1. In3AlN4 (space group R3m), +1.6% biaxial strain in the (0001) plane: PBE volume 15.0 Å³ per atom
2. Zr3TiO8 (space group Amm2): GW (G0W0@PBE) calculated band gap 4.33 eV
3. Ge2Y2Te5 (space group P-3m1), ε = -1.5% along [1-100], all other strain components zero: GLLB-SC calculated band gap 1.45 eV
4. Cs3La3Si2I4 (space group Cc): PBE formation energy -0.94 eV per atom
5. InSbSeTe2, two-dimensional crystal, constrained to the BiSbSeTe2 lattice: r²SCAN (remark: doubtful) ionization energy 5.71 eV
6. W2MoO9 (space group Cmmm), -2.4% strain applied along the [010] axis: HSE06@PBE calculated band gap 1.88 eV
7. GaAlSb2 (space group P-4m2): PBEsol (remark: doubtful) mean electronic relative permittivity 16.61, long-wavelength refractive index (mean over directions) 4.075
8. Cd2SbI (space group R-3m), constrained to the Cd2AsI lattice: rev-vdW-DF2 calculated band gap 0.00 eV
9. Sn2Si (space group P3m1): LDA volume 29.1 Å³ per atom
10. NiAs-type chromium antimonide: RPBE density of states within about 0.2 eV of the Fermi level 0.500 states/eV per atom, mean Fermi velocity 4.982 10⁵ m/s, spin polarisation near the Fermi level 36.53 %, largest spin moment on one atom 3.261 μB; vs expt.: ordered moment 2.7 μB (for Cr, 298 K, neutron diffraction)
11. La3Sn (space group Pm-3m): PET-OMAD-S (machine-learned potential) shear modulus (Hill average) 20.70 GPa, Young's modulus (Hill average) 54.15 GPa, elastic constant C11 67.55 GPa, elastic constant C12 36.65 GPa, elastic constant C44 25.19 GPa, Poisson's ratio (Hill average) 0.308
12. BST50 (space group I4mm), +2% strain applied along the [100] axis: PBEsol energy relative to the unstrained cell 3.970 meV/atom, uniaxial stress, positive in tension 5.331 GPa
13. iron telluride (space group Fm-3m): LDA (remark: not the ground state) formation energy 0.41 eV per atom
14. Ge3Si3N8 (space group Pm), -1% strain applied along the [001] axis: PET-OMAD-S+D3(BJ) (machine-learned potential) energy relative to the unstrained cell 0.772 meV/atom, uniaxial stress, positive in tension -2.205 GPa
15. W3VSe8 (space group P3m1): LDA calculated band gap 0.00 eV
16. Hg2Zn2As2BrCl (space group P3m1): PBEsol calculated band gap 0.00 eV
17. indium monotelluride, two-dimensional crystal, constrained to the InSe lattice: PBE+D4 electron affinity 3.71 eV
18. NiCu2 (space group I4/mmm): WC mean Fermi velocity 4.664 10⁵ m/s
19. CoAg (space group Cmmm), on the lattice of CoCu: PW91 magnetic moment 0.72 μB per atom
20. Ba2MgF6 (space group P-3m1): GLLB-SC electron effective mass 0.56 electron masses
21. Nb2Mo2Se5Te3 (space group Pm), -1.6% strain applied along the [001] axis: r²SCAN+rVV10 density of states within about 0.4 eV of the Fermi level 0.373 states/eV per atom, energy relative to the unstrained cell 1.089 meV/atom, uniaxial stress, positive in tension -0.800 GPa
22. LuGaAl2O6 (space group R3): PBE (remark: doubtful) hole mass (harmonic mean over directions) 3.284 m_e
23. NaB2VO6 (space group Pmn21): PBE+U volume 13.6 Å³ per atom
24. Bi3Te2Se (space group P3m1): PET-MAD-S 1.6+D3(BJ) (machine-learned potential) elastic constant C44 20.82 GPa
25. VNbS4, two-dimensional crystal: PBE work function 6.17 eV
26. Cd4SSeTe2 (space group Pm): PBEsol volume 30.2 Å³ per atom
27. 4H-ZnS (space group P63mc), +0.75% biaxial strain in the (0001) plane: PBEsol lowest optical phonon at the zone centre (negative if imaginary) 55.29 cm⁻¹, mean electronic relative permittivity 6.034, long-wavelength refractive index (mean over directions) 2.456, birefringence (extraordinary less ordinary index) -0.001; vs expt.: unstrained ZnS (F-43m): refractive index 2.364 (at 600 nm, minimum deviation in a prism); unstrained ZnS (wurtzite, P63mc): size of the birefringence 0.004 (single crystal, at 1400 nm); unstrained ZnS (zincblende, F-43m): electronic permittivity 5
28. Zr7Nb2 (space group P-6m2), constrained to the Ti7Nb2 lattice: optB86b-vdW density of states within about 0.2 eV of the Fermi level 1.069 states/eV per atom
29. CoNiSb6 (space group C2/m), -1% biaxial strain in the (001) plane: PBE lattice constant a 12.82 Å, lattice constant b 9.087 Å, lattice constant c 9.170 Å, density 7.372 g/cm³, mean distance to the nearest neighbour 2.538 Å, shortest distance from Sb to its first shell of neighbours 2.526 Å
30. ZnCd5Te6 (space group P31m), biaxially strained by -2% in the (0001) plane: r²SCAN energy relative to the unstrained cell 7.247 meV/atom, mean in-plane stress, positive in tension -1.617 GPa
31. CeHf3Si4 (space group Pm), -0.5% strain applied along the [100] axis: r²SCAN longest distance from Ce to its first shell of neighbours 3.056 Å, mean transverse strain 0.129 %
32. Ti2NbN3 (space group Immm), -1.5% strain applied along the [100] axis: PBE lattice constant a 2.995 Å, lattice constant b 4.318 Å, lattice constant c 9.227 Å, density 6.420 g/cm³, mean distance to the nearest neighbour 2.121 Å, shortest distance from Ti to its first shell of neighbours 2.109 Å